rhombohedral KRhTe<sub>2</sub>(11-20) surface (space group R3m), 10.2 Å film by LDA (remark: doubtful: it includes the strain energy of another functional's geometry) → surface energy 0.7 J/m2
rhombohedral In<sub>2</sub>AuCoSb<sub>2</sub>(11-20) surface (space group R-3m), 6.7 Å film by r²SCAN → work function 4.5 eV
tetragonal NbW<sub>6</sub>Mo (space group P4/mmm), point defect Sc<sub>Nb</sub>, 1 in 4 by r²SCAN → density of states within about 0.4 eV of the Fermi level 0.402 states/eV per atom
β-magnesium orthosilicate by HSE06 → formation energy -2.9 eV/atom [observed: formation enthalpy -2139 kJ/mol (wadsleyite, 298 K)]
orthorhombic Cd<sub>3</sub>SnS<sub>2</sub>Se<sub>2</sub> (space group Pmm2) by r²SCAN → calculated band gap 0.0 eV
hexagonal ScAuAl (space group P-62c), point defect Ag<sub>Au</sub> (next to 6 Al and 3 Sc), 1 in 12 by vdW-DF3-opt2 (remark: doubtful: it includes the strain energy of another functional's geometry) → substitution energy 1.2 eV
reidite (zirconium silicate) (space group I4<sub>1</sub>/a) by evGW0@r2SCAN → calculated widest gap near the Fermi level 6.641 eV, calculated gap between filled and empty levels 6.641 eV [observed: ZrSiO4 (amorphous): band gap 6.0 eV]
monoclinic yttria, point defect As<sub>O</sub> (site 5 of 5), 1 in 18 by HSE06 → substitution energy 7.5 eV
orthorhombic GaAl<sub>2</sub>P<sub>3</sub>(1 1 0) surface (space group C222<sub>1</sub>), 15.5 Å film by HISS (remark: doubtful: it includes the strain energy of another functional's geometry) → surface energy 1.8 J/m2
orthorhombic silver thiogallate by r²SCAN → volume 22 Å³/atom [observed: AgGaS2 (I-42d): volume 21.15 Å³/atom (diffraction)]
orthorhombic Sn<sub>2</sub>Ge<sub>3</sub>C(1 0 0) surface (space group Imm2), 9.7 Å film by HISS → electron affinity 4.3 eV
La3ScCo4Ge2Si2 (space group I4mm) by MACE-MPA-0 (machine-learned potential) (remark: doubtful: it relaxed to a cell whose proportions differ from the given one's by over 8%) → shear modulus (Hill average) 33.80 GPa, Young's modulus (Hill average) 86.31 GPa, highest zone-centre vibration of the computed cell 323.5 cm⁻¹, energy of mixing from La2Co2GeSi and Sc2Co2GeSi in the P4mm structure 19.47 meV/atom, Poisson's ratio (Hill average) 0.277, longitudinal speed of sound in a polycrystal 4.116 km/s
monoclinic La<sub>2</sub>AgGa<sub>2</sub> (space group C2/m), point defect V<sub>Ga</sub> (q = 0) (9-fold site), 30-atom cell by HSE06 → density of states within about 0.4 eV of the Fermi level 0.617 states/eV per atom
monoclinic barium carbide (space group C2/c), point defect Sr<sub>Ba</sub>, 1 in 8 by r2SCAN+D3(BJ)-ATM → substitution energy -0.1 eV
monoclinic Cs<sub>4</sub>RuO<sub>4</sub>(0 1 0) surface (space group C2/m), 13.2 Å film by HISS → ionization potential 4.4 eV
orthorhombic Fe<sub>3</sub>Co<sub>2</sub>NiGe<sub>3</sub> (space group Amm2) by r2SCAN+rVV10 → magnetic moment 1.0 μB/atom
trigonal Ga<sub>2</sub>PSb(11-20) surface (space group P3m1), 8.1 Å film by HSE12+SOC → ionization potential 5.3 eV
monoclinic iron(II) fluoride(1 1 0) surface (space group C2/m), 6.5 Å film by WC (remark: not the ground state) → largest spin moment on one atom 3.697 μB
triclinic Li<sub>5</sub>CuO<sub>4</sub> (space group P-1) by r2SCAN+D3(BJ) → volume 9 Å³/atom
Ti3Mn8Ga (space group P3m1), Zr substituting for Ti (next to 12 Mn and 4 Ti), 1 in 9 by MS-B86bl → density of states within about 0.4 eV of the Fermi level 1.071 states/eV per atom
MgNb2Rh3 (space group P4/mmm), (110) surface, 8.3 Å film by BEEF-vdW (remark: doubtful: it includes the strain energy of another functional's geometry) → surface energy 2.0 J/m2
Be2Y2SiO7 (space group P-421m), neutral Y interstitial, 48-atom cell by r²SCAN → largest shift of a host atom 1.360 Å
LaCuRhGe2 (space group I-4m2), (100) surface, 8.4 Å film by r²SCAN → density of states within about 0.2 eV of the Fermi level 0.567 states/eV per atom
tetragonal MgHf<sub>4</sub>Zn<sub>5</sub>(1 1 0) surface (space group P4/mmm), 6.9 Å film by optPBE-vdW → density of states within about 0.2 eV of the Fermi level 0.879 states/eV per atom
tetragonal Ta<sub>3</sub>NbRu<sub>4</sub> (space group I4/mmm) by optB88-vdW (remark: doubtful: it includes the strain energy of another functional's geometry) → energy of mixing from TaRu and NbRu in the P4/mmm structure 0.058 meV/atom
tetragonal TaCuZn<sub>2</sub> (space group P4mm) by PET-OMat-S (machine-learned potential) → volume 15 Å³/atom
cubic HfPtNiZn (space group F-43m), point defect Ti<sub>Hf</sub>, 12.5% Ti by GGA-PBEsol → density of states within about 0.4 eV of the Fermi level 0.616 states/eV per atom
orthorhombic ScGaAl(0 0 1) surface (space group Pnma), 7.9 Å film by BEEF-vdW → work function 3.5 eV
ZrTaIr2 (space group P4/mmm) by r2SCAN+SOC → volume 17 Å³/atom
monoclinic ScHf<sub>3</sub>Te<sub>8</sub> (space group C2/m), isolated sheet, 1 layer by LDA (remark: doubtful) → work function 5.5 eV
cubic RuCu<sub>3</sub>Al<sub>8</sub> (space group Pm-3m), point defect Ru<sub>Al</sub> (q = 0), 24-atom cell by GGA-PBEsol → density of states within about 0.4 eV of the Fermi level 0.419 states/eV per atom
Ba2YPdO6 (space group Fm-3m), La substituting for Y, 1 in 4 by HSE06 → density of states within about 0.4 eV of the Fermi level 0.728 states/eV per atom